Computed values

Q: What does r2SCAN meta-GGA give for Au3CoSn3 (R-3)?
A: The average volume per atom is 20.3 Å3/atom.

Task: estimate the DFT (PBEsol) result for ordered AlP0.2Sb0.8 (R3m) (+0.5% (0001) biaxial strain).
Answer: average volume per atom 27.6 Å3/atom

Task: estimate the r2SCAN meta-GGA result for Cu3CS4 (I-42m) (-1% strain applied along the [001] axis).
Answer: average volume per atom 15.3 Å3/atom

Task: estimate the DFT (PBEsol) result for La2SbO2 (I4/mmm).
Answer: average volume per atom 22.2 Å3/atom

Q: What does r2SCAN+rVV10 give for IrTe6Cl3 (R-3c)?
A: The average volume per atom is 29.2 Å3/atom.

Q: What does Stillinger-Weber (force field) give for Hg7Se6Te (R3m) (under an applied pressure of 1.5 GPa)?
A: The average volume per atom is 28.1 Å3/atom.

Experiment gives AgAlTe2 (I-42d) a volume of 29.31 Å³/atom (diffraction).
Task: estimate the PBEsol+D3(BJ) result for chalcopyrite AgAlTe2.
Answer: average volume per atom 28.8 Å3/atom

Q: What does DFT-LDA give for BaZnPbGa2 (Imm2)?
A: The average volume per atom is 23.6 Å3/atom.

Task: estimate the r2SCAN+D3(BJ) result for HfPtVS6 (P-31c).
Answer: average volume per atom 19.8 Å3/atom

Task: estimate the r2SCAN meta-GGA result for CoTi2Se4 (C2/m) (remark: doubtful).
Answer: average volume per atom 19.1 Å3/atom

Q: What does SG4 give for LiNbCoAl (F-43m)?
A: The average volume per atom is 12.8 Å3/atom.

Q: What does rev-vdW-DF2 give for CTe2 (Pa-3)?
A: The average volume per atom is 34.6 Å3/atom.

Q: What does PET-OMat-S (machine-learned potential) give for VMnFeMg (P4_2/mmc)?
A: The average volume per atom is 13.2 Å3/atom.

Task: estimate the r2SCAN meta-GGA result for Ti3Pt3Ge2Si (Imm2) (+0.8% (001) biaxial strain).
Answer: average volume per atom 17.4 Å3/atom

Task: estimate the PBEsol+D3(BJ) result for ordered Ga0.5Al0.5P0.25As0.75 (P3m1).
Answer: average volume per atom 21.8 Å3/atom

Q: What does DFT (PBEsol) give for Zr3Rh2PdAlIn2 (Amm2) (-1% (001) biaxial strain)?
A: The average volume per atom is 17.9 Å3/atom.